First-principles data

Br3Cl3Cs2Pu (P1) | PET-OMat-S (machine-learned potential) | G_VRH 2.50 GPa | Young's modulus E in the Hill approximation 6.75 GPa | max. Γ phonon freq. (computed cell) 261.1 cm^-1 | ΔH_mix relative to Cs2PuCl6 (P-3m1) and Cs2PuBr6 (P-3m1) 2.396 meV/atom | Poisson's ratio νH in the Hill approximation 0.349 | longitudinal sound speed in the polycrystalline material 1.617 km s⁻¹
IrZn6 (Fm-3m) | DFT-PBEsol | bulk modulus 128 GPa
Re2Al (I4/mmm) | MACE-MPA-0 (machine-learned potential) | atomic volume 14.3 Å³/atom
V3Zn4 (P6/mmm) | DFT (LDA) | electronic density of states near the Fermi level (within about 0.2 eV) 0.590 states/eV per atom
Cr3Ge (Pm-3n), -1.5% biaxial strain in the (111) plane | DFT-HSE06 | atomic volume 11.3 Å³/atom
Ag2HfMgTe4 (I-42m) | DFT-PBEsol | static εr 11.1
Al3AsGaP3 (Pmm2) | SCAN (remark: doubtful: it includes the strain energy of another functional's geometry) | E_form -0.63 eV atom⁻¹
Cd2SSe (P3m1) | DFT-HSE06 | max. Γ phonon freq. (computed cell) 268.3 cm^-1
C15 Cr2Ta, +2% axial strain in the [111] direction | DFT (LDA) | calculated band-gap energy 0.00 eV
CoGeMn2 (F-43m), +1.5% axial strain in the [001] direction | DFT-r2SCAN | electronic density of states near the Fermi level (within about 0.2 eV) 0.448 states/eV per atom | average band velocity magnitude at EF 4.282 10⁵ m/s | spin polarisation in the vicinity of the Fermi level -16.99 % | maximum spin magnetic moment on a single atom 3.842 μ_B | E_strain 0.046 meV/atom | uniaxial normal stress (compression negative) 0.005 GPa
HfCrPt4 (Pmmm), on the lattice of HfMoPt4 | DFT-HSE06 | electronic density of states near the Fermi level (within about 0.2 eV) 0.427 states/eV per atom | spin polarisation in the vicinity of the Fermi level 9.02 % | maximum spin magnetic moment on a single atom 3.598 μ_B
Al4SiC4 (P63mc), +2% uniaxial strain along [1-100] | DFT-PBEsol | lowest zone-center optical phonon frequency (negative if imaginary) 80.49 cm^-1
AuPd4Sn (C2/m) | DFT-PBEsol | electronic density of states near the Fermi level (within about 0.2 eV) 0.425 states/eV per atom
AsCdGaSe (R3m), lattice parameters set to CdInAsSe values | r²SCAN+rVV10 (remark: doubtful: so small a gap may close between the k-points) | calculated band-gap energy 0.04 eV
O9SnSr3Ti2 (P-3m1) | evGW@r²SCAN | calculated lowest direct band-gap energy E_dir 5.525 eV
O8TiW2 (C2/m) | DD-RSH-CAM | calculated lowest direct band-gap energy E_dir 4.842 eV
Hg2Mg2SSeTe2 (Cmm2) | DFT-PBEsol | lowest zone-center optical phonon frequency (negative if imaginary) 16.70 cm^-1
H6RuSr2 (Fm-3m), biaxially strained by +3% in the (001) plane | mBEEF | E_strain 7.385 meV/atom | mean in-plane stress (negative in compression) 3.287 GPa
Al3InSe4 (Pm-3m) | MACE-MPA-0 (machine-learned potential) | E_form -0.39 eV atom⁻¹
TiV5Al2C4 (P3m1) | DFT-HSE06 | calculated band-gap energy 0.00 eV
Al4BaS4Se4Sr (C222) | DFT-HSE06 | mass per unit volume 3.468 g/cm³ | ⟨dNN⟩ 2.438 Å | a 6.089 Å | unit-cell parameter b 11.03 Å | unit cell dimension c 11.08 Å | average nearest-neighbor distance around Ba (CN = 8) 3.329 Å
AgBa4C2LiO10 (I-42m) | DFT-r2SCAN | lowest zone-center optical phonon frequency (negative if imaginary) 40.99 cm^-1 | average high-frequency dielectric constant 3.645 | orientationally averaged refractive index in the long-wavelength limit 1.909 | refractive index difference ne − no -0.099
boron monosulfide (BS) (Fmm2) | HSE06+D3 | calculated lowest direct band-gap energy E_dir 4.275 eV
GaAl3N2Bi2 (Cmm2), on the lattice of GaAl3N2Sb2 | DFT (LDA) | calculated band-gap energy 0.00 eV
CuF6Mn (R-3) | DFT-PBEsol (remark: not the ground state) | E_form -2.01 eV atom⁻¹
orthorhombic CuGeO3 (Pmma), -0.5% uniaxial strain along [010] | DFT-r2SCAN (remark: not the ground state) | magnetic moment per atom 0.20 μB per atom
Mg5Au3 (Cmmm) | TM | electronic density of states near the Fermi level (within about 0.2 eV) 0.281 states/eV per atom
CHf2N2Zr (P3m1) | r²SCAN+SOC | atomic volume 12.1 Å³/atom
Ba2IrZnO6 (Fm-3m), at 3 GPa | DFT-HSE06 (remark: not the ground state; doubtful: two programs disagree under PBEsol) | maximum spin magnetic moment on a single atom 1.392 μ_B
3R-copper gallium oxide, +1% (10-10) biaxial strain, out-of-plane dimension fixed | DFT-PBEsol (remark: without LO-TO splitting) | highest optical phonon frequency at Γ 680 cm^-1; vs lab value: unstrained CuGaO2 (rhombohedral delafossite, R-3m): highest zone-centre phonon = 729 cm⁻¹ (Raman spectroscopy)
GaB2As2Sb (P3m1) | DFT-HSE06 (remark: doubtful) | average electron effective mass 0.19 m_0
BInNP (R3m) | PET-OMAD-S (machine-learned potential) | lowest zone-center optical phonon frequency (negative if imaginary) 134.6 cm^-1